Simulation summary

Formula; Symmetry; System; Method; Remark; Result; observed
RuCu3Al8; C222; -; WC; -; average DOS within approximately ±0.4 eV of the Fermi level 0.403 states/eV per atom; -
Ni2Si2TiZr; R3m; on the lattice of ZrTiPt2Si2; SevenNet-0+D3(BJ) (machine-learned potential); -; incompressibility 76 GPa; -
Co2Si2Ta; I4/mmm; -; r2SCAN; doubtful: the average over energy may be far from the value at the Fermi level itself, and can even change the other way; average DOS within approximately ±0.2 eV of the Fermi level 0.417 states/eV per atom; -
Hg3Mg3Se2Te4; P3m1; -; MACE-MPA-0 (machine-learned potential); without LO-TO splitting; top zone-centre optical mode 276 1/cm; -
Al4Au3Ga2La3; Cm; -; r2SCAN; -; average DOS within approximately ±0.4 eV of the Fermi level 0.477 states/eV per atom; -
HfIn5Ir; P4/mmm; -; HSE06; -; average DOS within approximately ±0.2 eV of the Fermi level 0.362 states/eV per atom; -
Co4Nb3P4Ta; Pm; +4.5% shear strain between [100] and [001]; r2SCAN; -; "strain energy E_s 10.42 meV/atom; σ_shear 5.955 GPa"; -
Se6VW2; C2/m; -; rev-vdW-DF2; -; ΔE_f -0.5 eV/atom; -
Al7Co2Nb2Ta; Cm; +1.5% uniaxial strain along [010]; rMS-RPBEl; -; average DOS within approximately ±0.4 eV of the Fermi level 0.634 states/eV per atom; -
O6PbSn2Sr; I-42m; -1.5% biaxial strain in the (100) plane; r2SCANh; -; "computed direct band gap 3.745 eV; median optical transition energy 9.130 eV"; -
CoY3Zn2; P4/mmm; at 3 GPa; WC; -; magnetic moment per atom 0.1 μ_B/atom; -
InGaN2; R-3m; -; evGW0@r2SCAN; -; computed direct band gap 1.499 eV; In0.5Ga0.5N (alloy, wurtzite, P63mc): band gap 1.75 eV (film, 295 K, optical absorption)